Li$_{8}$VO$_{6}$ (space group R$\bar{3}$), at a pressure of 2.5 GPa by DFT-r2SCAN => calculated band gap 0.00 eV
HgSO4 (space group F-43m), at 8 GPa by DFT-PBE => calculated band gap 2.47 eV [experiment: HgSO4 (Pmn21) at ambient pressure: band gap = 4.13 eV (298 K, UV-Vis-NIR transmittance)]
ordered In$_{0.5}$Al$_{0.5}$P (space group P$\bar{4}$m2), ε = +1% along [110], all other strain components zero by GW (G0W0 from PBE) => calculated band gap 2.20 eV [experiment: In0.5Al0.5P (zincblende random alloy, F-43m): smallest direct gap = 2.6 eV (film, low-temperature optical absorption)]
MnP-type NiGe, biaxially strained by -2% in the (010) plane by WC => calculated band gap 0.00 eV
CrNbS4 (space group P-6m2), -2.4% biaxial strain in the (0001) plane by r2SCAN+rVV10 (remark: doubtful) => calculated band gap 0.00 eV
ZrSe$_{2}$ (space group Pa$\bar{3}$) by DFT-HSE06 => calculated band gap 0.29 eV [experiment: ZrSe2 (phase not stated): band gap = 1.2 eV (single crystal, 298 K, indirect, E perpendicular to c, optical transmission)]
ZrSiC2 (space group P63mc) by DFT-HSE06 => calculated band gap 1.50 eV
β-SiC, (001) in-plane biaxial strain of +1.5%, no out-of-plane cell relaxation by GW (G0W0 from LDA) => calculated band gap 2.13 eV [experiment: unstrained SiC (β, sphalerite, F-43m): band gap = 2.3 eV (298 K)]